When Zr₃TaCN₃ (space group Pmm2) is calculated with AM05, the atomic volume is 11.6 Å^3/atom. We ran r2SCAN meta-GGA on Al₃PdHf₂ (space group R-3m) and found that its phonon-induced electrical resistivity parallel to the basal plane at 300 K is 32.81 micro-ohm cm, its phonon-limited electrical resistivity ρ_c at 300 K is 21.27 micro-ohm cm, its electron-phonon interaction constant lambda is 0.327 and its 300 K electron mean free path is 5.820 nm. We ran r2SCAN meta-GGA on NbTa₂AsP₂ (space group Amm2) (-3% strain along [001], no Poisson relaxation) and found that its wavenumber of the lowest-lying optical phonon at the Brillouin zone centre (negative if imaginary) is 140.2 cm^-1. We ran GGA-PBEsol on α-SnS (P = 4.5 GPa) and found that its G_VRH is 35.81 GPa, its VRH Young's modulus is 91.02 GPa, its ν_VRH is 0.271, its longitudinal sound speed in the polycrystalline material is 4.422 km/s, its shear sound speed (polycrystalline) is 2.479 km/s and its Debye temperature from elastic constants is 295.5 K. Experiment gives SnS (Pnma) a shear modulus of 23.1 GPa (at room temperature, from the speeds of sound, on a sintered polycrystal). Experiment gives SnS (Pnma) at ambient pressure a Young's modulus of 39.6 GPa (ultrasonic pulse echo), a Poisson's ratio of 0.37 (ultrasonic pulse echo), a longitudinal speed of sound of 3715 m/s (ultrasonic pulse echo) and a transverse speed of sound of 1.701 km/s (ultrasonic pulse echo). Experiment gives SnS (orthorhombic, Pnma) at ambient pressure a Debye temperature of 270 K (80 K). When SnB (space group R3m) is calculated with HISS, the atomic volume is 16.3 Å^3/atom. When Hf₄AsSnN₂ (space group P-6m2) (lattice parameters set to Hf₄AuSnN₂ values) is calculated with HISS, the computed E_g is 0.00 eV. When Mg₃Sb₂ (space group P-3m1) is calculated with DFT-LDA, the atomic volume is 25.3 Å^3/atom. Experimentally, it has a volume of 26.18 Å³/atom (diffraction). We ran RPA@PBEsol on Ga₃HfCo₄ (space group Im-3m) (remark: doubtful: it includes the strain energy of another functional's geometry) and found that its formation energy referenced to the Pm-3m phases of CoGa and CoHf is -8.887 meV per atom. We ran r2SCAN meta-GGA on LiSrO₂ (space group P4/mmm) and found that its computed E_g is 0.00 eV. When FeMnLaSi₂ (space group I-4m2) is calculated with MS1, the density of states N(E) averaged over approximately E_F ± 0.2 eV is 0.598 states/eV per atom, the spin polarisation of the electronic states near the Fermi level is 11.81 % and the maximum spin magnetic moment on a single atom is 3.505 Bohr magnetons. We ran GGA-PBEsol on PtRu (space group P-3m1) and found that its atomic volume is 14.2 Å^3/atom. We ran MGGAC on NaInS2 (space group P3m1) (remark: doubtful) and found that its hole eff. mass (directional harmonic avg.) is 0.806 m0. When GeS₂ (space group P4₁2₁2) is calculated with GGA-PBEsol, the atomic volume is 23.0 Å^3/atom. Measurements on GeS2 (I-42d) find a volume of 22.88 Å³/atom (diffraction). When Li₂MgSiSe₄ (space group I-42m) is calculated with PET-OMAD-S (machine-learned potential) (remark: without LO-TO splitting), the highest-frequency Γ mode without LO–TO splitting is 439 cm^-1. We ran DD-PBE0 on Ca₂STe (space group P4/mmm) and found that its computed minimum direct band gap is 2.823 eV. When InMgRh₂ (space group P4/mmm) is calculated with optB88-vdW, the atomic volume is 15.9 Å^3/atom.